First-principles data

## silver aluminum sulfide (#156)
TPSS results
volume: 18.5 Å³/atom
expt.: volume = 18.14 Å³/atom (diffraction)

## Co3Fe4Pd (#141)
DFT (r2SCAN) results
DOS within ~0.4 eV of EF: 0.695 states/eV per atom
spin polarization near EF: -63.24 %
Voigt–Reuss–Hill shear modulus: 75.27 GPa
Hill-averaged Young's modulus: 199.2 GPa
c11: 233.3 GPa
c12: 171.8 GPa

## RuNi4Al5 (C2/m), (100) surface, 11.8 Å film
DFT (PBEsol) results
DOS within ~0.2 eV of EF: 0.441 states/eV per atom

## F8Ge2V (#12), neutral Ge interstitial, cell size N_atoms = 33
rVV10 results
computed width of the largest electronic gap close to EF: 1.463 eV
computed energy of the lowest unoccupied state relative to the highest occupied state: 0.000 eV

## β-Al2TiO5 (Cmcm), Pd substituting for Al, 25% Pd
RS-DDH results
computed width of the largest electronic gap close to EF: 2.806 eV
computed energy of the lowest unoccupied state relative to the highest occupied state: 2.806 eV
M_tot per cell: 1 Bohr magnetons
highest spin magnetic moment among all atomic sites: 0.632 Bohr magnetons

## AlW2, slab cut parallel to the (11-20) plane, thickness ≈ 13 Å, indexed as {110} in the underlying cubic cell, Pt substituted for the outermost Al
DFT-LDA results
electron work function: 5.28 eV

## KH3Cu2P2O8F2 (C2/m), neutral O vacancy (site 2 of 3), 36-atom cell
MS-PBEl results
M_tot per cell: 4 Bohr magnetons
highest spin magnetic moment among all atomic sites: 0.729 Bohr magnetons

## ScInN2 (P3m1)
DFT (r2SCAN) results
unit cell dimension a: 3.593 angstrom
c lattice constant: 15.95 angstrom

## RhCo2Al4 (R-3m)
HSE12 results
DOS within ~0.2 eV of EF: 0.456 states/eV per atom

## chromium tetraboride (#71)
DFT (PBEsol) results
K0: 291 GPa
expt.: CrB4 (Pnnm): bulk modulus = 232 GPa

## strontium peroxide(100) surface (#63), film 5.2 angstroms in thickness
r2SCAN+D3(BJ) results
ionization potential (IP): 4.19 eV

## HgSeTe2Zn2 (#1), neutral Hg interstitial, 24 atoms per supercell, pure elements as reference
PET-OMat-S (machine-learned potential) results
energy of formation: 1.69 eV

## WMoO4 (C2/m)
r2SCAN+SOC results
DOS within ~0.4 eV of EF: 0.203 states/eV per atom

## AgCu5(010) surface (#65), film 21.9 angstroms in thickness
HISS results
remark: doubtful: it includes the strain energy of another functional's geometry
E_surf: 1.42 J/m²

## niobium diselenide (#194), Bi replacing Nb (site 2 of 2), 1 of 12 replaced
vdW-DF3-opt2 results
DOS within ~0.4 eV of EF: 0.577 states/eV per atom

## Mo2NbW3 (#74)
rev-vdW-DF2 results
remark: doubtful: it includes the strain energy of another functional's geometry
formation energy per atom: -0.06 eV per atom